Simulation summary

According to DFT (PBE), tetragonal CsH₄IF₄ (space group I4̄m2, No. 119) has a computed least direct gap of 4.15 eV.
According to r2SCAN+rVV10, BaAg2CdSb2 (space group R-3m) has a computed band gap of 0.00 eV.
At the DFT (r2SCAN) level, RbHg3 (space group P63/mmc) shows a volume of 33.3 Å³ per atom.
According to DFT (r2SCAN), orthorhombic boric oxide (space group Fdd2, No. 43) has a volume of 10.7 Å³ per atom. In experiments on B2O3 (P3121), the volume is 9.05 Å³/atom (diffraction).
According to DFT (r2SCAN), monoclinic Na₂HgS₂ (space group C2/m, No. 12) has a density of 4.09 g/cm³, an energy above competing phases of 16 meV/atom and a cohesive energy of 2.62 eV/atom.
At the DFT (PBE) level, Zr2CH2 (space group P-3m1) shows a net moment of 0.00 μB per atom.
At the DFT (r2SCAN) level, Y2AlGe3 (space group Pnma) shows a density of 5.54 g/cm³, an energy above competing phases of 6 meV/atom, a cohesive energy of 4.63 eV/atom and a states at Fermi level of 0.35 per eV per atom.
According to DFT (PBE), monoclinic MnFe₂CoB₄ (space group Pm, No. 6) has a net moment of 0.54 μB per atom.
At the hybrid DFT (HSE06) level, KTlF4 (space group P3121) shows a computed least direct gap of 4.54 eV and a density of 5.43 g/cm³. In experiments on KTlF4 (P31), the density is 5.65 g/cm³ (measured density).
At the r2SCAN+U level, hexagonal uranyl oxide (space group P6₃/mmc, No. 194) (no spin) shows a density of 10.91 g/cm³. In the lab, UO3 (phase not stated) shows a density of 7.3 g/cm³.
At the hybrid DFT (HSE06) level, orthorhombic La₄O₄Te₃ (space group Amm2, No. 38) shows a computed band gap of 1.27 eV.
At the DFT (r2SCAN) level, tetragonal Cs₃Hf₂F₁₁ (space group I4/mmm, No. 139) shows a volume of 22.2 Å³ per atom.
At the r2SCAN+D4 level, orthorhombic phosphoryl bromide (space group Pnma, No. 62) shows a lattice energy of 64.0 kJ/mol.
At the DFT (r2SCAN) level, hexagonal Al₃Si₃O₃N₅ (space group P6̄, No. 174) shows a density of 3.04 g/cm³, an energy above competing phases of 126 meV/atom and a cohesive energy of 6.02 eV/atom. Experimentally, Al3Si3O3N5 (β, P63/m) has a density of 3.08 g/cm³ (calculated from lattice parameters).
According to r2SCAN+U, monoclinic Na₅Ni₃F₁₈ (space group C2, No. 5) has a volume of 13.1 Å³ per atom.
At the DFT (r2SCAN) level, orthorhombic Cs₂Ga₂GeAs₄ (space group Ima2, No. 46) shows a net moment of 0.00 μB per atom.
According to r2SCAN+U, MgFeF6 (space group P42nm) (metal: Li, role: cathode, start: crystal) has a capacity for Li down to 1.5 V of 552 mAh/g and a change of volume with Li down to 1.5 V of 10 %.
According to DFT (r2SCAN), triclinic copper(II) hexafluorozirconate (space group P1̄, No. 2) (remark: the magnetic order is undecided) has a net moment of 0.12 μB per atom.
According to r2SCAN+rVV10, tetragonal LaLuBi (space group I4/mmm, No. 139) has a density of 9.28 g/cm³, an energy above competing phases of 81 meV/atom, a cohesive energy of 4.58 eV/atom and a states at Fermi level of 0.89 per eV per atom.
At the hybrid DFT (HSE06) level, PdO2 (space group Pnnm) shows a computed least direct gap of 1.88 eV.
According to r2SCAN+rVV10, rhombohedral BaZrB₂S₆ (space group R3̄, No. 148) has a density of 3.08 g/cm³, an energy above competing phases of 131 meV/atom and a cohesive energy of 5.15 eV/atom.
According to r2SCAN+U, Li2Ni2TiO5 (space group Cm) has a largest atomic moment of 1.66 μB, a magnetisation of 0.00 T and a lead of parallel spins over the best other order of -15 meV per magnetic atom.
According to r2SCAN+rVV10, rhombohedral FeSbSe₃ (space group R3m, No. 160) has a density of 5.37 g/cm³, an energy above competing phases of 74 meV/atom and a cohesive energy of 3.41 eV/atom.
At the hybrid DFT (HSE06) level, hexagonal CsRuO₃ (space group P6₃/mmc, No. 194) shows a largest atomic moment of 1.46 μB and a magnetisation of 0.00 T.